First-principles data

## lead(IV) oxide (PbO₂) in No. 12
MACE-MPA-0 (machine-learned potential) results
V/N: 15.4 Å^3/atom
measured: PbO2 (P42/mnm): volume = 13.88 Å³/atom (diffraction)

## BeCaFeO₆Sr in No. 216
DFT-PBEsol results
E_form: -1.41 eV atom⁻¹

## Fe₂Ni₃Pt in No. 123
DFT-PBEsol results
V/N: 11.6 Å^3/atom

## Sc5Zn4Al in P4/mmm
OFR2 results
V/N: 18.3 Å^3/atom

## C₂H₄N₂S₂ in No. 14, at a pressure of 3 GPa
rVV10 results
remark: without LO-TO splitting
highest optical phonon frequency at Γ: 3054 cm-1

## tetradymite-type Bi2Te2Se in R-3m
GFN1-xTB (tight binding) results
V/N: 28.5 Å^3/atom

## Au₃Cr₂Cu in No. 123
PET-OMat-S (machine-learned potential) results
remark: not the ground state
bulk modulus B: 116 GPa

## Ca2Al2SiGeO8F2 in C2
DFT-HSE06 results
V/N: 11.1 Å^3/atom